Computed values

## titanite-type CaAlSiO₄F
GGA-PBEsol results
V/N: 10.8 A^3/atom
observed: volume 10.75 Å³/atom (diffraction)

## Si₂Te₂I (#2)
HSE06+D3 results
V/N: 36.5 A^3/atom

## Ba₂N (dibarium nitride) (#166)
PET-OMat-S (machine-learned potential) results
V/N: 35.8 A^3/atom
observed: volume 35.03 Å³/atom (293 K, diffraction)

## TbGa2 (P6/mmm)
r²SCAN results
V/N: 21.0 A^3/atom
observed: volume 20.25 Å³/atom (diffraction)

## HfZr5B3N2 (Cm)
GGA-PBEsol results
V/N: 14.3 A^3/atom

## InSe (P-1)
rev-vdW-DF2 results
V/N: 26.7 A^3/atom

## Hf3CoNi2Al3 (P-62m)
GGA-PBEsol results
V/N: 15.2 A^3/atom

## Ca₆Si₂SO (#12)
PBEsol+D3 results
V/N: 23.2 A^3/atom